## orthorhombic Li7Sn2 [Cmmm, no. 65]
RPBE results
remark: doubtful: it includes the strain energy of another functional's geometry
formation energy: -0.34 eV per atom
expt.: formation enthalpy -366.3 kJ/mol (powder, 298 K)

## rhombohedral PbSnI6 [R3, no. 146], 2D sheet, thickness 1 layer
optB88-vdW results
remark: doubtful: it includes the strain energy of another functional's geometry
formation energy: -0.70 eV per atom

## orthorhombic Pt3PdSi4 [Pmc2_1, no. 26]
DFT (PBEsol) results
formation energy: -0.71 eV per atom

## hexagonal Al4B4N4AsP3 [P-6m2, no. 187]
r2SCAN+rVV10 results
remark: doubtful: it includes the strain energy of another functional's geometry
formation energy: -0.54 eV per atom

## rhombohedral Ti2CN [R-3m, no. 166]
DFT (PBE) results
remark: doubtful: it includes the strain energy of another functional's geometry
formation energy: -1.38 eV per atom

## tetragonal boron thiophosphate [I-4, no. 82]
RPBE results
remark: doubtful: it includes the strain energy of another functional's geometry
formation energy: -0.17 eV per atom

## monoclinic Bi5SbTe9 [Cm, no. 8]
SevenNet-l3i5+D3(BJ) (machine-learned potential) results
formation energy: -0.23 eV per atom

## PbSiGe3C5 [R3m]
r2SCAN+rVV10 results
remark: doubtful: it includes the strain energy of another functional's geometry
formation energy: 0.52 eV per atom

## trigonal CrPtTe2 [P-3m1, no. 164]
PET-OMat-S (machine-learned potential) results
formation energy: -0.11 eV per atom

## orthorhombic niobium(V) oxide [Pmmn, no. 59]
r2SCAN+D3(BJ) results
remark: doubtful: it includes the strain energy of another functional's geometry
formation energy: -2.87 eV per atom
expt.: Nb2O5 (phase not stated): formation enthalpy -463.2 kcal/mol (298 K)

## Al3BN4, 2D sheet
r2SCAN+D4 results
remark: doubtful: it includes the strain energy of another functional's geometry
formation energy: -0.94 eV per atom

## trigonal Ta2Mo2CN3 [P3m1, no. 156]
WC results
remark: doubtful: it includes the strain energy of another functional's geometry
formation energy: -0.68 eV per atom

## B20 cobalt monogermanide
AM05 results
remark: doubtful: it includes the strain energy of another functional's geometry
formation energy: -0.33 eV per atom

## monoclinic Al5InP3As3 [Cm, no. 8]
DFT-LDA results
remark: doubtful: it includes the strain energy of another functional's geometry
formation energy: -0.49 eV per atom

## orthorhombic ordered Ba1.5Ca1.5Hg2 [Amm2, no. 38]
DFT (PBE) results
remark: doubtful: it relaxed to a cell whose proportions differ from the given one's by over 8%
formation energy: -0.54 eV per atom

## tetragonal ordered Ge0.1Si0.9 [I-4m2, no. 119]
r2SCAN meta-GGA results
remark: doubtful: it includes the strain energy of another functional's geometry
formation energy: 0.01 eV per atom

## orthorhombic WGeSi [Cmmm, no. 65]
revPBE results
remark: doubtful: it includes the strain energy of another functional's geometry
formation energy: -0.06 eV per atom

## AgNiCuAl [P4mm]
DFT (PBE) results
remark: doubtful: it includes the strain energy of another functional's geometry
formation energy: -0.15 eV per atom

## trigonal RuCoNi [P3m1, no. 156]
DFT (PBE) results
formation energy: 0.16 eV per atom

## monoclinic Cd2P3I [C2/c, no. 15]
r2SCAN meta-GGA results
formation energy: -0.36 eV per atom

## Pb3Sn2Se3S2 [Cm]
r2SCAN meta-GGA results
formation energy: -0.56 eV per atom

## Na2Se2S [Cmc21]
r2SCAN+rVV10 results
formation energy: -0.79 eV per atom

## wurtzite CdS [P63mc]
PW91 results
remark: doubtful: it includes the strain energy of another functional's geometry
formation energy: -0.67 eV per atom
expt.: formation enthalpy -161.9 kJ/mol (hexagonal)

## TaRhTe2S2, 2D sheet
PET-MAD-S 1.6 (machine-learned potential) results
formation energy: -0.75 eV per atom

## tetragonal YBiSbO4Br [I4/mmm, no. 139]
r2SCAN meta-GGA results
formation energy: -2.20 eV per atom

## monoclinic HfZrTi2Ge2Si6 [C2, no. 5]
LAK results
remark: doubtful: it includes the strain energy of another functional's geometry
formation energy: -0.33 eV per atom

## trigonal Si3GeSn2 [P3m1, no. 156]
rev-vdW-DF2 results
remark: doubtful: it includes the strain energy of another functional's geometry
formation energy: 0.19 eV per atom

## Ti3SnS8 [P-3m1]
PBE+rVV10L results
remark: doubtful: it includes the strain energy of another functional's geometry
formation energy: -1.08 eV per atom

## Al8As7Sb [C2]
r2SCAN+rVV10 results
remark: doubtful: it includes the strain energy of another functional's geometry
formation energy: -0.55 eV per atom

## orthorhombic tantala [Pmmn, no. 59]
SevenNet-l3i5 (machine-learned potential) results
formation energy: -2.84 eV per atom
expt.: Ta2O5 (phase not stated): formation enthalpy -2100 kJ/mol (298 K)

## orthorhombic Pd4Ni2Si3 [Amm2, no. 38]
r2SCAN meta-GGA results
formation energy: -0.63 eV per atom

## orthorhombic WMoSeTe3 [Imm2, no. 44]
PET-OMat-S (machine-learned potential) results
remark: doubtful: it includes the strain energy of another functional's geometry
formation energy: -0.26 eV per atom